Computed values

RbAgNiO2 (Cccm) | PBE+U | lattice constant a 9.514 Å | lattice constant b 10.31 Å | lattice constant c 6.825 Å
ZnBi (Pbca), +1.5% equibiaxial strain in (001) | GGA-PBEsol | lattice constant a 6.474 Å | lattice constant b 8.065 Å | lattice constant c 8.179 Å | density 8.534 g/cm³ | mean distance to the nearest neighbour 2.695 Å | shortest distance from Bi to its first shell of neighbours 2.741 Å
Au3InSn4 (P-3m1) | GGA-PBEsol | lattice constant a 4.376 Å | lattice constant c 23.28 Å | density 10.15 g/cm³ | mean distance to the nearest neighbour 2.835 Å | shortest distance from Sn to its first shell of neighbours 2.791 Å | longest distance from Sn to its first shell of neighbours 3.511 Å
SnZrS2Te2, 2D form | GGA-PBE | lattice constant a 3.827 Å | lattice constant b 6.914 Å | mean distance to the nearest neighbour 2.682 Å | height between the outermost atoms 3.325 Å | shortest distance from S to its first shell of neighbours 2.497 Å | longest distance from S to its first shell of neighbours 2.796 Å
delafossite AgTaN2 (R-3m), -1% biaxial strain in the (0001) plane | r²SCAN | lattice constant a 3.111 Å | lattice constant c 18.99 Å | density 9.917 g/cm³ | mean distance to the nearest neighbour 2.091 Å | shortest distance from Ag to its first shell of neighbours 2.099 Å | longest distance from Ag to its first shell of neighbours 2.099 Å [expt.: unstrained AgTaN2 (R-3m): a = 3.141, c = 18.81 Å (powder)]
MgCdSe2 (P3m1) | GGA-PBEsol | lattice constant a 4.263 Å | lattice constant c 6.900 Å | density 4.506 g/cm³ | mean distance to the nearest neighbour 2.591 Å
ZrTaGe2 (Pmm2), external pressure of 5 GPa | GGA-PBEsol | lattice constant a 3.012 Å | lattice constant b 4.294 Å | lattice constant c 5.291 Å | density 10.13 g/cm³ | mean distance to the nearest neighbour 2.753 Å | shortest distance from Zr to its first shell of neighbours 2.796 Å
InGaPSb (Pmm2), -1% equibiaxial strain in (001) | GGA-PBEsol | lattice constant a 4.144 Å | lattice constant b 4.211 Å | lattice constant c 6.089 Å | density 5.271 g/cm³ | mean distance to the nearest neighbour 2.508 Å | shortest distance from P to its first shell of neighbours 2.432 Å
AlB7N8 (Cmm2), -2% axial strain in the [001] direction | PBE+D3(BJ) | lattice constant a 5.222 Å | lattice constant b 12.93 Å | lattice constant c 4.389 Å | density 2.406 g/cm³ | mean distance to the nearest neighbour 1.453 Å | shortest distance from N to its first shell of neighbours 1.381 Å
Sn2CSi5 (Cmm2), at 1 GPa | r²SCAN | lattice constant a 7.590 Å | lattice constant b 7.734 Å | lattice constant c 5.495 Å | density 4.014 g/cm³ | mean distance to the nearest neighbour 2.206 Å | shortest distance from Sn to its first shell of neighbours 2.289 Å
alpha-ThSi2-type LaSi2 (I41/amd) | GGA-PBEsol | lattice constant a 4.278 Å | lattice constant c 13.79 Å | density 5.135 g/cm³ | mean distance to the nearest neighbour 2.604 Å [expt.: a = 4.318, c = 13.84 Å (Cc (ThSi2 type)), density 5 g/cm³ (tetragonal, ThSi2 type)]
Ti8CN7 (Cmmm) | r²SCAN | lattice constant a 6.010 Å | lattice constant b 12.03 Å | lattice constant c 4.250 Å | density 5.330 g/cm³ | mean distance to the nearest neighbour 2.117 Å | shortest distance from C to its first shell of neighbours 2.107 Å
AgCuBr2 (R3m), +0.75% axial strain in the [0001] direction | GGA-PBE | lattice constant a 4.164 Å | lattice constant c 21.59 Å | density 5.090 g/cm³ | mean distance to the nearest neighbour 2.533 Å | shortest distance from Ag to its first shell of neighbours 2.684 Å | longest distance from Ag to its first shell of neighbours 2.725 Å
PbMgS2 (R3m), external pressure of 8 GPa | LDA | lattice constant a 3.777 Å | lattice constant c 22.63 Å | density 5.268 g/cm³ | mean distance to the nearest neighbour 2.414 Å | shortest distance from Pb to its first shell of neighbours 2.650 Å | longest distance from Pb to its first shell of neighbours 2.650 Å
Cs2YAsSe (P-6m2), +1.6% uniaxial strain along [11-20] | GGA-PBEsol | lattice constant a 4.693 Å | lattice constant c 10.99 Å | density 3.967 g/cm³ | mean distance to the nearest neighbour 3.109 Å | shortest distance from As to its first shell of neighbours 2.728 Å | longest distance from As to its first shell of neighbours 2.733 Å
KMoS2 (P-1), +2% axial strain in the [100] direction | GGA-PBEsol | lattice constant a 6.891 Å | lattice constant b 6.892 Å | lattice constant c 7.445 Å | density 4.306 g/cm³ | mean distance to the nearest neighbour 2.547 Å | shortest distance from S to its first shell of neighbours 2.359 Å
MnFeNi6 (P4/mmm) | GGA-PBEsol | lattice constant a 3.500 Å | lattice constant c 7.007 Å | density 8.955 g/cm³ | mean distance to the nearest neighbour 2.461 Å
Cu2In2SSe3 (C2), +3% biaxial strain in the (100) plane | LDA | lattice constant a 12.33 Å | lattice constant b 5.804 Å | lattice constant c 5.814 Å | density 5.659 g/cm³ | mean distance to the nearest neighbour 2.367 Å | shortest distance from Se to its first shell of neighbours 2.391 Å
BeCd4Zn3Te8 (Pm), -2% equibiaxial strain in (100) | LDA | lattice constant a 7.665 Å | lattice constant b 4.233 Å | lattice constant c 14.01 Å | density 6.124 g/cm³ | mean distance to the nearest neighbour 2.580 Å | shortest distance from Zn to its first shell of neighbours 2.564 Å
PbSrSn2O6 (P-6m2), external pressure of 6 GPa | r²SCAN | lattice constant a 5.542 Å | lattice constant c 5.359 Å | density 7.318 g/cm³ | mean distance to the nearest neighbour 2.207 Å | shortest distance from Sn to its first shell of neighbours 2.064 Å | longest distance from Sn to its first shell of neighbours 2.069 Å
NbW2MoS8 (Imm2), -3% uniaxial strain along [001] | PBE+D3(BJ) | lattice constant a 3.216 Å | lattice constant b 23.98 Å | lattice constant c 5.363 Å | density 6.528 g/cm³ | mean distance to the nearest neighbour 2.395 Å | shortest distance from W to its first shell of neighbours 2.390 Å
alpha-MoGe2, +1% axial strain in the [001] direction | r²SCAN | lattice constant a 6.339 Å | lattice constant b 3.452 Å | lattice constant c 8.664 Å | density 8.450 g/cm³ | mean distance to the nearest neighbour 2.598 Å | shortest distance from Ge to its first shell of neighbours 2.539 Å [expt.: MoGe2 (Pnma): a = 6.343, b = 3.451, c = 8.582 Å (diffraction, on the paper's own axes); unstrained MoGe2 (β, MoSi2 type, I4/mmm): density 8.91 g/cm³ (calculated from X-ray cell)]
SnSiGe2 (P-4m2), -1% equibiaxial strain in (001) | GGA-PBE | lattice constant a 4.124 Å | lattice constant c 5.971 Å | density 4.775 g/cm³ | mean distance to the nearest neighbour 2.507 Å | shortest distance from Ge to its first shell of neighbours 2.465 Å | longest distance from Ge to its first shell of neighbours 2.632 Å
RbPbI2Br (P4/mmm), external pressure of 1 GPa | GGA-PBEsol | lattice constant a 6.170 Å | lattice constant c 5.729 Å | density 4.770 g/cm³ | mean distance to the nearest neighbour 3.222 Å | shortest distance from Rb to its first shell of neighbours 4.210 Å | longest distance from Rb to its first shell of neighbours 4.363 Å
ZrTi4N5 (C2/m), -3% axial strain in the [010] direction | GGA-PBEsol | lattice constant a 10.15 Å | lattice constant b 2.934 Å | lattice constant c 7.495 Å | density 6.048 g/cm³ | mean distance to the nearest neighbour 2.077 Å | shortest distance from Ti to its first shell of neighbours 2.056 Å
GeSi2C2Sn (Cm) | GGA-PBEsol | lattice constant a 11.40 Å | lattice constant b 3.435 Å | lattice constant c 5.063 Å | density 4.997 g/cm³ | mean distance to the nearest neighbour 2.018 Å | β of the conventional cell 114.5 °
La2YLuO6 (P21/c), +1% equibiaxial strain in (001) | GGA-PBE | lattice constant a 5.920 Å | lattice constant b 6.119 Å | lattice constant c 10.28 Å | density 6.955 g/cm³ | mean distance to the nearest neighbour 2.260 Å | shortest distance from O to its first shell of neighbours 2.213 Å
natrite (Na2CO3), +2% axial strain in the [001] direction | GGA-PBEsol | lattice constant a 8.814 Å | lattice constant b 5.272 Å | lattice constant c 6.134 Å | density 2.532 g/cm³ | mean distance to the nearest neighbour 1.678 Å | shortest distance from C to its first shell of neighbours 1.296 Å [expt.: Na2CO3 (C2/m): a = 8.905, b = 5.237, c = 6.045 Å (on the paper's own axes); unstrained Na2CO3 (monoclinic, C2/m): density 2.533 g/cm³ (293 K)]
Ag2PbAsI (P3m1) | rev-vdW-DF2 | lattice constant a 4.465 Å | lattice constant c 8.029 Å | density 7.484 g/cm³ | mean distance to the nearest neighbour 2.755 Å
TaWMo (I4mm) | GGA-PBEsol | lattice constant a 3.175 Å | lattice constant c 9.596 Å | density 15.81 g/cm³ | mean distance to the nearest neighbour 2.734 Å
In8P3As2Sb3 (Pm) | GGA-PBEsol | lattice constant a 7.559 Å | lattice constant b 8.718 Å | lattice constant c 7.569 Å | density 5.386 g/cm³ | mean distance to the nearest neighbour 2.613 Å | β of the conventional cell 109.3 °
NaLiS2 (P63/mmc) | r²SCAN | lattice constant a 4.307 Å | lattice constant c 9.601 Å | density 2.025 g/cm³ | mean distance to the nearest neighbour 2.471 Å